{"formula": "WVS3Se", "sg": "P3m1", "xc": "rVV10", "net magnetization [μB/atom]": 0.14}
{"formula": "Ti3Cr2N5", "sg": "C2/m", "xc": "r2SCAN", "net magnetization [μB/atom]": 0.42}
{"formula": "Re3Co5", "sg": "Pmm2", "case": "(010) in-plane biaxial strain of +1.2%", "xc": "PBEsol", "net magnetization [μB/atom]": 0.60}
{"formula": "Co3Fe2Ni5", "sg": "P4/mmm", "xc": "WC", "net magnetization [μB/atom]": 1.44}
{"formula": "Eu2Zn3Sn", "sg": "Pmc21", "xc": "PBE+U", "net magnetization [μB/atom]": 2.39}
{"formula": "Sc5Ni4Si6", "sg": "Immm", "xc": "PBE", "net magnetization [μB/atom]": 0.00}
{"formula": "Fe3CoNi2", "sg": "P4/mmm", "xc": "r2SCAN", "net magnetization [μB/atom]": 1.93}
{"formula": "NiFe2", "sg": "Fm-3m", "xc": "PBEsol", "net magnetization [μB/atom]": 2.11}
{"formula": "CoZn", "sg": "P-6m2", "case": "(0001) in-plane biaxial strain of +2.25%, no out-of-plane cell relaxation", "xc": "PBE", "net magnetization [μB/atom]": 0.69}
{"formula": "Ba2RuSnO6", "sg": "P4/mmm", "xc": "PBEsol", "net magnetization [μB/atom]": 0.20}
{"formula": "LuCo3B2", "sg": "P6/mmm", "case": "at the lattice parameters of LuOs3B2", "xc": "PW91", "net magnetization [μB/atom]": 0.09}
{"formula": "Mn4H5", "sg": "P-42m", "xc": "TPSS", "net magnetization [μB/atom]": 1.37}
{"formula": "CdMnSSe", "sg": "P3m1", "case": "FM spin arrangement", "xc": "PW91+U", "net magnetization [μB/atom]": 1.25}
{"formula": "AgInFe2Te4", "sg": "I-42m", "case": "+0.75% biaxial strain in the (001) plane", "xc": "PBEsol", "net magnetization [μB/atom]": 0.00}
{"formula": "NaMnTi2F11", "sg": "C2/m", "xc": "r2SCAN", "net magnetization [μB/atom]": 0.33}
{"formula": "VSeS", "sg": "P-6m2", "case": "at the lattice parameters of WSeS", "xc": "r2SCAN", "net magnetization [μB/atom]": 0.32}
{"formula": "CoAg2Al2", "sg": "R-3m", "case": "spins alternating (11-20) planes", "xc": "PBE", "net magnetization [μB/atom]": 0.00}
{"formula": "Sr4V3O10", "sg": "I4/mmm", "xc": "PBE", "net magnetization [μB/atom]": 0.04}
{"formula": "Cs3CoBr5", "sg": "I4/mcm", "case": "collinear AFM, moments changing sign from one (101) plane to the next", "xc": "PBEsol", "net magnetization [μB/atom]": 0.00}
{"formula": "V4Al6O15", "sg": "P1", "xc": "r2SCAN", "net magnetization [μB/atom]": 0.00}
{"formula": "RuFe3Pb4", "sg": "R3", "xc": "PBEsol", "net magnetization [μB/atom]": 0.90}
{"formula": "Fe2CoPd", "sg": "P4/mmm", "case": "under +4.5% shear between [100] and [001]", "xc": "AM05", "net magnetization [μB/atom]": 1.87}
{"formula": "ScLuTi2O6", "sg": "P-3m1", "case": "(10-10) in-plane biaxial strain of +1.6%", "xc": "vdW-DF-C09", "net magnetization [μB/atom]": 0.10}
{"formula": "LiCuVO4", "sg": "Imma", "case": "-4.5% biaxial strain in the (010) plane", "xc": "LDA", "remark": "doubtful: the cell isn't fully relaxed", "net magnetization [μB/atom]": 0.00, "experimental value": "unstrained LiCuVO4 (Imma): saturation moment per atom = 0.1643 μB (single crystal, in a saturating field, along c, 1.3 K, pulsed-field magnetisation)"}
{"formula": "GdLaAg4Sn4", "sg": "P4mm", "case": "(110) in-plane biaxial strain of +2%", "xc": "PBEsol", "net magnetization [μB/atom]": 0.69}
{"formula": "TaCo2", "sg": "Fd-3m", "xc": "r2SCAN", "net magnetization [μB/atom]": 1.00}
{"formula": "NiFe", "sg": "R-3m", "xc": "PBE", "net magnetization [μB/atom]": 1.59, "experimental value": "Fe0.5Ni0.5 (alloy, Fm-3m): saturation moment per atom = 1.65 μB (magnetisation)"}
{"formula": "layered Li2MnO3", "sg": "C2/m", "xc": "LAK", "remark": "not the ground state", "net magnetization [μB/atom]": 0.50}
{"formula": "Pd3Fe", "sg": "C2/m", "xc": "LAK", "net magnetization [μB/atom]": 1.04, "experimental value": "Pd3Fe (Cu3Au type, Pm-3m): saturation moment per atom = 1 μB (approximate value)"}
{"formula": "Sr2HfMnO6", "sg": "P4/mmm", "case": "P = 5 GPa", "xc": "PBEsol", "remark": "not the ground state", "net magnetization [μB/atom]": 0.30}
{"formula": "VCl3", "case": "two-dimensional (2D) nanosheet, under an in-plane biaxial strain of -1.2%", "xc": "BLYP", "net magnetization [μB/atom]": 0.50}
{"formula": "CoIr", "sg": "R-3m", "case": "at the lattice parameters of CoFe", "xc": "r2SCAN", "remark": "doubtful", "net magnetization [μB/atom]": 0.78}